formula & space group & method & cell volume per atom [Å³ per atom] & experiment \\
\hline
ordered GaTe$_{0.5}$S$_{0.5}$ & P4/mmm & PBEsol & 21.3 & - \\
9R-ZnS & R3m & HSE06 & 19.9 & ZnS (16-layer polytype, P63mc): volume 19.78 Å³/atom (diffraction) \\
MnGa$_2$Al$_6$ & P$\bar{6}$2m & mBEEF & 15.4 & - \\
TiScBr$_6$ & R$\bar{3}$ & PET-OMat-S (machine-learned potential) & 29.1 & - \\